Calculated properties

According to GFN1-xTB (tight binding), Ge-I has a G_Hill of 32.72 GPa, an E_Hill of 84.83 GPa, an elastic stiffness constant C11 of 103.8 GPa, an elastic stiffness constant C12 of 52.18 GPa, an elastic stiffness constant C44 of 38.36 GPa and a ν_VRH of 0.296. When Ge (Fd-3m) is measured, the shear modulus is 56.46 GPa, the Young's modulus is 137.1 GPa (diamond, single crystal, in the (111) plane), the C11 is 129.2 GPa (single crystal, 293 K, ultrasonic), the C12 is 48.3 GPa (diamond, 300 K), the C44 is 67 GPa (single crystal, 293 K, ultrasonic) and the Poisson's ratio is 0.278 (close to -s12/s11, cube-axis value).
According to PET-OMat-S (machine-learned potential), tetragonal strontium copper iron oxide (Sr₃CuFe₂O₆) (P4/mmm) has a G_Hill of 59.49 GPa, an E_Hill of 148.2 GPa, an elastic stiffness constant C11 of 200.2 GPa, an elastic stiffness constant C12 of 90.77 GPa, an elastic stiffness constant C13 of 42.15 GPa and an elastic stiffness constant C33 of 146.8 GPa.
At the SevenNet-0 (machine-learned potential) level, tetragonal TiZr₂SiO₈ (I4̄) shows a G_Hill of 47.74 GPa, an E_Hill of 132.5 GPa, an elastic stiffness constant C11 of 315.1 GPa, an elastic stiffness constant C12 of 185.2 GPa, an elastic stiffness constant C13 of 124.3 GPa and an elastic stiffness constant C33 of 288.8 GPa.
At the PBE level, chalcopyrite AgInSe₂ shows a G_Hill of 13.97 GPa, an E_Hill of 37.96 GPa, an elastic stiffness constant C11 of 55.95 GPa, an elastic stiffness constant C12 of 39.13 GPa, an elastic stiffness constant C13 of 39.27 GPa and an elastic stiffness constant C33 of 54.91 GPa.
At the EAM (force field) level, orthorhombic intermetallic PtAgNiAl (Pmmm) (remark: doubtful: it relaxed to a cell whose proportions differ from the given one's by over 8%) shows a G_Hill of 51.93 GPa, an E_Hill of 140.1 GPa, a ν_VRH of 0.348, an isotropic aggregate VP of 4.483 km s⁻¹, an isotropic aggregate VS of 2.162 km s⁻¹ and a Debye temperature from elastic constants of 296.5 K.
At the PBE level, zinc-blende BP (F-43m) shows a G_Hill of 161.7 GPa, an E_Hill of 364.2 GPa, an elastic stiffness constant C11 of 339.6 GPa, an elastic stiffness constant C12 of 73.94 GPa and an elastic stiffness constant C44 of 184.4 GPa. When it is measured, the shear modulus is 136 GPa, the Young's modulus is 362 GPa (polycrystal, nanoindentation), the C11 is 315 GPa (zincblende), the C12 is 100 GPa (zincblende, 298 K, Brillouin scattering) and the C44 is 160 GPa (293 K).
According to MACE-MPA-0 (machine-learned potential), tetragonal chromium nitride (CrN) (I4/mmm) has a G_Hill of 37.95 GPa, an E_Hill of 104.8 GPa, a ν_VRH of 0.380, an isotropic aggregate VP of 5.565 km s⁻¹, an isotropic aggregate VS of 2.448 km s⁻¹ and a Debye temperature from elastic constants of 400.8 K. When CrN (Fm-3m) is measured, the Young's modulus is 400 GPa (298 K) and the Poisson's ratio is 0.22 (film).
According to PET-MAD-S 1.6 (machine-learned potential), tetragonal Au₄NBr (I4̄m2) has a G_Hill of 8.40 GPa, an E_Hill of 24.45 GPa, an elastic stiffness constant C11 of 97.86 GPa, an elastic stiffness constant C12 of 95.14 GPa, an elastic stiffness constant C13 of 79.75 GPa and an elastic stiffness constant C33 of 128.8 GPa.
According to PET-OMAD-S (machine-learned potential), Sn2SSe (P4/mmm) has a G_Hill of 22.06 GPa, an E_Hill of 57.34 GPa, an elastic stiffness constant C11 of 78.14 GPa, an elastic stiffness constant C12 of 58.92 GPa, an elastic stiffness constant C13 of 6.23 GPa and an elastic stiffness constant C33 of 130.8 GPa.
According to PET-OMAD-S (machine-learned potential), tetragonal cadmium tin telluride (Cd₃SnTe₄) (I4/mmm) has a G_Hill of 23.31 GPa, an E_Hill of 60.45 GPa, a Γ-point frequency of the computational cell's topmost phonon branch of 126.0 cm-1, a total-energy difference E − E(ordered P4/mmm) of -5.491 meV per atom, a ν_VRH of 0.296 and an isotropic aggregate VP of 3.340 km s⁻¹.
At the PET-OMat-S (machine-learned potential) level, monoclinic IrPdGeSi (Pm) shows a G_Hill of 69.31 GPa and an E_Hill of 181.5 GPa.
According to PET-OMat-S (machine-learned potential), TiWNS (P-6m2) has a G_Hill of 47.58 GPa, an E_Hill of 130.0 GPa, an elastic stiffness constant C11 of 199.5 GPa, an elastic stiffness constant C12 of 103.6 GPa, an elastic stiffness constant C13 of 181.4 GPa and an elastic stiffness constant C33 of 299.4 GPa.
According to SevenNet-l3i5 (machine-learned potential), Cs2RbF3 (I4/mmm) has a G_Hill of 10.95 GPa, an E_Hill of 27.86 GPa, an elastic stiffness constant C11 of 35.33 GPa, an elastic stiffness constant C12 of 15.80 GPa, an elastic stiffness constant C13 of 11.44 GPa and an elastic stiffness constant C33 of 36.16 GPa.
According to MACE-MPA-0 (machine-learned potential), cubic magnesium nickel oxide (MgNiO₂) (Fd3̄m) has a G_Hill of 104.6 GPa, an E_Hill of 259.7 GPa, an elastic stiffness constant C11 of 289.2 GPa, an elastic stiffness constant C12 of 106.1 GPa, an elastic stiffness constant C44 of 114.4 GPa and a ν_VRH of 0.241.
At the PBE level, In2GaAs3 (I-4m2) (remark: doubtful) shows a G_Hill of 27.27 GPa, an E_Hill of 69.58 GPa, an elastic stiffness constant C11 of 90.74 GPa, an elastic stiffness constant C12 of 24.94 GPa, an elastic stiffness constant C13 of 38.71 GPa and an elastic stiffness constant C33 of 79.43 GPa.
According to Stillinger-Weber (force field), HgZn2SeTe2 (P3m1) has a G_Hill of 20.20 GPa, an E_Hill of 54.05 GPa, an elastic stiffness constant C11 of 78.42 GPa, an elastic stiffness constant C12 of 40.75 GPa, an elastic stiffness constant C13 of 41.69 GPa and an elastic stiffness constant C33 of 97.40 GPa.
According to PET-OMat-S (machine-learned potential), monoclinic tantalum molybdenum carbide (Ta₅MoC₆) (C2/m) has a G_Hill of 182.3 GPa, an E_Hill of 460.2 GPa, a ν_VRH of 0.262, an isotropic aggregate VP of 6.502 km s⁻¹, an isotropic aggregate VS of 3.693 km s⁻¹ and a Debye temperature from elastic constants of 547.9 K.
According to PET-OMat-S (machine-learned potential), tetragonal intermetallic Ti₂Ru₄AgAl₃ (P4mm) has a G_Hill of 72.07 GPa, an E_Hill of 187.4 GPa, an elastic stiffness constant C11 of 291.9 GPa, an elastic stiffness constant C12 of 102.9 GPa, an elastic stiffness constant C13 of 125.5 GPa and an elastic stiffness constant C33 of 164.0 GPa.
According to PET-OMAD-S (machine-learned potential), orthorhombic WZrGe₂Si₂ (Amm2) has a G_Hill of 94.23 GPa, an E_Hill of 235.2 GPa, a ν_VRH of 0.248, an isotropic aggregate VP of 5.733 km s⁻¹, an isotropic aggregate VS of 3.318 km s⁻¹ and a Debye temperature from elastic constants of 440.6 K.
At the PET-OMat-S (machine-learned potential) level, Co4NiRuCu2 (P2/m) shows a G_Hill of 77.07 GPa, an E_Hill of 202.0 GPa, a ν_VRH of 0.310, an isotropic aggregate VP of 5.467 km s⁻¹, an isotropic aggregate VS of 2.867 km s⁻¹ and a Debye temperature from elastic constants of 422.1 K.
At the GFN1-xTB (tight binding) level, tetragonal gallium aluminum phosphide (Ga₄AlP₅) (I4̄m2) shows a G_Hill of 38.94 GPa, an E_Hill of 98.29 GPa, an elastic stiffness constant C11 of 127.9 GPa, an elastic stiffness constant C12 of 28.09 GPa, an elastic stiffness constant C13 of 50.89 GPa and an elastic stiffness constant C33 of 103.6 GPa.
According to PET-OMAD-S+D3(BJ) (machine-learned potential), Fe2P-type BaCl₂ has a G_Hill of 16.92 GPa, an E_Hill of 44.61 GPa, a relative energy vs. the Pnma polymorph of 1.29 meV per atom, a ν_VRH of 0.318, an isotropic aggregate VP of 3.868 km s⁻¹ and an isotropic aggregate VS of 1.998 km s⁻¹.
According to SevenNet-0 (machine-learned potential), monoclinic bismuth iron aluminum oxide (Bi₂FeAlO₆) (C2/m) has a G_Hill of 59.44 GPa, an E_Hill of 152.8 GPa, a ν_VRH of 0.285, an isotropic aggregate VP of 4.900 km s⁻¹, an isotropic aggregate VS of 2.685 km s⁻¹ and a Debye temperature from elastic constants of 389.1 K.
According to SevenNet-l3i5 (machine-learned potential), orthorhombic intermetallic Pd₃Cu₃Sn₂ (Pmm2) has a G_Hill of 23.72 GPa, an E_Hill of 66.96 GPa, a ν_VRH of 0.411, an isotropic aggregate VP of 3.984 km s⁻¹, an isotropic aggregate VS of 1.546 km s⁻¹ and a Debye temperature from elastic constants of 208.7 K.